Simulation summary

Within vdW-DF-cx, YAuGe in P63mc is found to have a lattice constant a of 4.422 Å and a lattice constant c of 7.228 Å. Measurements on YAuGe (P63mc) find a = 4.406, c = 7.301 Å (single crystal, 295 K, single-crystal X-ray diffraction).

Within revTPSS, Mo2BC in Cmcm, No. 63 is found to have an elastic constant C33 of 588 GPa, an elastic constant C44 of 184 GPa and an elastic constant C66 of 189 GPa.

Within DFT-PBEsol, Na3Sn2ClF6 in R-3c, No. 167 is found to have a lattice constant a of 5.725 Å and a lattice constant c of 43.013 Å. As measured, it has a = 5.741, c = 43.503 Å (296 K, X-ray diffraction).

Within BLYP, NaNO2 in Imm2, No. 44 is found to have a bulk modulus of 23 GPa. Experimentally, it has a bulk modulus of 21.9 GPa (single crystal, diamond-anvil single-crystal XRD).

Within RPBE, Fe2B2O5 in P-1, No. 2 (remark: in its own antiferromagnetic order) is found to have a net moment of 0.00 μB per atom.

LiNiPO4 in Pnma was studied in vdW-DF2 (remark: in its own antiferromagnetic order), where its net moment equals 0.00 μB per atom.

Cs2CuNbSe4 in Fddd was studied in vdW-DF-cx, where its calculated least direct gap equals 2.03 eV.

Within HSE06, corrected for spin-orbit coupling, ThOTe in P4/nmm, No. 129 (remark: it relaxed far from the starting structure) is found to have a calculated least direct gap of 1.05 eV. As measured, it has an optical gap of 1.45 eV (at an unstated temperature, by optical absorption, on a single crystal).

wittichenite (BiCu3S3) was studied in revPBE, where its lattice constant a equals 6.811 Å, its lattice constant b equals 8.229 Å and its lattice constant c equals 10.459 Å. In experiments on BiCu3S3 (P212121), a = 6.706 Å (300 K, powder XRD, on the paper's own axes).

Within PBE+D3, monoclinic As2Te3 is found to have a calculated least direct gap of 0.42 eV. Measurements on As2Te3 (C2/m) find a band gap of 1.0 eV (monoclinic, 0 K).

Within HSE06+D3, orthorhombic SiSe2 in Ibam is found to have a lattice constant a of 5.712 Å, a lattice constant b of 9.527 Å and a lattice constant c of 5.791 Å. Experimentally, SiSe2 (Ibam) has a = 6.003 Å (quoted from Pearson's Handbook, on the paper's own axes).

γ′-Ni3Al in Pm-3m was studied in DFT-r2SCAN, where its isotropic shear modulus equals 102 GPa, its isotropic Young's modulus equals 261 GPa, its isotropic Poisson's ratio equals 0.285, its elastic constant C11 equals 276 GPa, its elastic constant C12 equals 166 GPa and its elastic constant C13 equals 166 GPa. Experimentally, it has a shear modulus of 77.8 GPa (L1_2), a Young's modulus of 201 GPa (γ', polycrystalline average), a Poisson's ratio of 0.305 (cubic L12, ceramic, 300 K), a C11 of 223 GPa (single crystal, 300 K) and a C12 of 148 GPa (L1_2, single crystal, 298 K).

Within r2SCAN+rVV10, cubic LuH2 is found to have a longitudinal speed of sound of 4.47 km/s, a transverse speed of sound of 2.67 km/s and a Debye temperature of 402 K. When LuH2 (Fm-3m) is measured, the Debye temperature is 361 K.

Within B3LYP, scheelite SrWO4 in I41/a, No. 88 (remark: the highest polar mode's) is found to have a TO phonon at Γ of 801 cm⁻¹.

cubic UO2 was studied in BEEF-vdW, where its lattice constant a equals 5.457 Å. In experiments on it, a = 5.469 Å (fluorite type).

CsGdCdSe3 in Cmcm was studied in vdW-DF-cx, where its lattice constant a equals 4.263 Å, its lattice constant b equals 15.757 Å and its lattice constant c equals 11.069 Å. In the lab, it shows a = 4.278, b = 15.832, c = 11.155 Å (153 K, diffraction, on the paper's own axes).